Simulation summary

r2SCAN+rVV10 predicts that α-ZnCl2 has an average Zn Bader charge of 1.18 e and an average Cl Bader charge of -0.59 e.
r2SCAN predicts that HfCuGa in P6_3mc, #186 has a ΔEf of -0.47 eV atom⁻¹.
r2SCAN+rVV10 predicts that Rb3YNp2S6 in C2/m, #12 has an average Rb Bader charge of 0.80 e, an average Y Bader charge of 2.02 e, an average Np Bader charge of 1.89 e and an average S Bader charge of -1.36 e.
r2SCAN predicts that CuCrZrS4 in Cm, #8 has a V/N of 19.7 Å3/atom.
r2SCAN gives La3Pd2In9 in Immm, #71 an optical dielectric constant (real part, 633 nm) of -5.2 and an optical dielectric constant (imaginary part, 633 nm) of 24.
r2SCAN+rVV10 predicts that Li2BaHfCl8 in C2/m, #12 has a shortest Li–Cl bond length of 2.34 Å, a shortest Hf–Cl bond length of 2.41 Å and a shortest Ba–Cl bond length of 2.99 Å.
r2SCAN+rVV10 gives C6H6S6 in P2_1/c, #14 a B/G of 2.09, a longitudinal acoustic velocity of 3.48 km s⁻¹, a shear-wave speed cs of 1.88 km s⁻¹, a vm of 2.10 km s⁻¹, a Debye characteristic temperature of 264 K and a minimal lattice thermal conductivity (k_min) of 0.72 W m-1 K-1.
r2SCAN predicts that BaNi8As4 in I4/m, #87 has a Fermi-level density of states of 0.63 per eV per atom.
r2SCAN predicts that La2ZnGa2 in C2/m has a shortest Zn–Ga bond length of 2.61 Å and a shortest La–Ga bond length of 3.18 Å.
r2SCAN gives BaRh2In in P6_3/mmc, #194 a Fermi-level density of states of 0.85 per eV per atom.
HSE06 predicts that LaNbO4 in Cmc21 has a computed band gap Eg of 4.42 eV. Measurements on LaNbO4 (monoclinic fergusonite, C2/c) find a band gap of 4.35 eV (powder, UV-vis diffuse reflectance).
r2SCAN gives La2Rh3AuSb4 in P-4m2 an imaginary part of the dielectric constant due to interband transitions at 3 eV of 12 and an imaginary part of the dielectric constant due to interband transitions at 5 eV of 8.2.
r2SCAN gives KNa2BO3 in Pmmn, #59 an energy separation ΔE to the next valence band of 0.03 eV.
r2SCAN predicts that NaCl-type NpAs has an absolute value of the spin moment μS at the Np site (SOC included) of 3.47 μ_B and a total spin moment (SOC included) of 3.77 μB per formula unit.
r2SCAN predicts that Pr3SbO7 in Cmcm has an occupation n_5d per Pr atom of 1.2, a VBM-referenced center of mass of the occupied Pr 5d partial DOS of -2.20 eV, an occupation n_5s per Sb atom of 0.7, a VBM-referenced center of mass of the occupied Sb 5s partial DOS of -7.82 eV, an occupation n_5p per Sb atom of 1.1 and a VBM-referenced center of mass of the occupied Sb 5p partial DOS of -4.39 eV.
r2SCAN + spin-orbit coupling predicts that C16H14Cl2Cu2N2O2 in P2_1/c, #14 has a bandgap (r2SCAN, SOC included) of 1.60 eV.
r2SCAN predicts that Li3Ba2TaN4 in C2/c, #15 has an occupation n_5p per Ba atom of 5.9, a VBM-referenced center of mass of the occupied Ba 5p partial DOS of -12.07 eV, an occupation n_5d per Ta atom of 3.2, a VBM-referenced center of mass of the occupied Ta 5d partial DOS of -2.34 eV, an occupation n_2p per N atom of 4.5 and a VBM-referenced center of mass of the occupied N 2p partial DOS of -1.42 eV.
r2SCAN gives TiNi4Ga in C2/m, #12 a C11 of 281 GPa, a C12 of 179 GPa, a C13 of 118 GPa, a C22 of 242 GPa, a C23 of 166 GPa and a C33 of 294 GPa.
r2SCAN+rVV10 predicts that La6Sb3AsS2 in C2/m has an absolute value of the nuclear quadrupole coupling constant of sulfur of 1.78 MHz and a highest ν_NQR(S) of 0.910 MHz.
HSE06 predicts that Li8NpTe6 in R-3 has a computed minimum vertical gap between the valence and conduction bands of 1.74 eV.
r2SCAN+U+rVV10 gives InCrCl6 in C2, #5 a shortest Cr–Cl bond length of 2.36 Å and a shortest In–Cl bond length of 2.52 Å.
r2SCAN predicts that Ru3AlGe2 in Cmmm, #65 has an average Ru Bader charge of -0.92 e, an average Al Bader charge of 2.08 e and an average Ge Bader charge of 0.35 e.
r2SCAN+rVV10 predicts that C8H16CaO9P2 in C2/c, #15 has an energy separation ΔE to the next valence band of 0.00 eV.
r2SCAN+rVV10 gives KBa2P5 in Cmc2_1, #36 a V/N of 26.9 Å3/atom.
HSE06 predicts that CsRb2Tl3Br6 in C2/m, #12 has a computed band gap Eg of 3.97 eV.
r2SCAN+rVV10 predicts that Mo2Te3S in P3m1 has a formation energy relative to the convex hull of 52 meV atom⁻¹, a cohesive energy of 4.19 eV atom⁻¹, a calculated density of 7.15 g/cc and a spin-orbit-corrected formation energy per atom of -0.418 eV atom⁻¹.
r2SCAN predicts that Sr2Cu4AgGe3 in P-4m2, #115 has a Sr 4d projected DOS at the Fermi level (states/eV per Sr atom) of 0.39, a Cu 3d projected DOS at the Fermi level (states/eV per Cu atom) of 0.13, an Ag 4d projected DOS at the Fermi level (states/eV per Ag atom) of 0.056, a Ge 4s projected DOS at the Fermi level (states/eV per Ge atom) of 0.024 and a Ge 4p projected DOS at the Fermi level (states/eV per Ge atom) of 0.59.
r2SCAN predicts that Mn2Ru3Ga in Cmmm, #65 (remark: metallic, and in good metals electrons carry most of the heat) has a B/G of 1.88, a longitudinal acoustic velocity of 6.05 km s⁻¹, a shear-wave speed cs of 3.37 km s⁻¹, a vm of 3.76 km s⁻¹, a Debye characteristic temperature of 471 K and a minimal lattice thermal conductivity (k_min) of 1.3 W m-1 K-1.
r2SCAN predicts that RbSeO3F in Pnma, #62 has a density-of-states mass of conduction electrons of 0.72 mₑ, an effective density of states at the conduction band edge at 300 K of 1.5e+19 per cm³, an energy separation between the two lowest conduction bands of 0.86 eV, an effective mass of a hole (m*h) of 18 mₑ, a m*_DOS,h of 17 mₑ and an effective density of states in the valence band at 300 K of 1.8e+21 per cm³.
r2SCAN gives Ca2Pt3CuSn4 in P-4m2 an average Ca Bader charge of 1.46 e, an average Pt Bader charge of -1.43 e, an average Cu Bader charge of -0.24 e and an average Sn Bader charge of 0.40 e.
r2SCAN+rVV10 predicts that Y4SbTe3 in Cmmm has a Fermi-level density of states of 0.48 per eV per atom.
r2SCAN+rVV10 shifted to the HSE06 gap gives Ta3SeI4Br3 in P3m1, #156 a long-wavelength refractive index of 2.73, an optical dielectric constant of 7.47, an optical constant n at 589 nm of 2.82, a long-wavelength birefringence of 0.390, a birefringence (λ = 589 nm) of 0.165 and an energy at which direct absorption first reaches 1 per micrometre of 1.50 eV.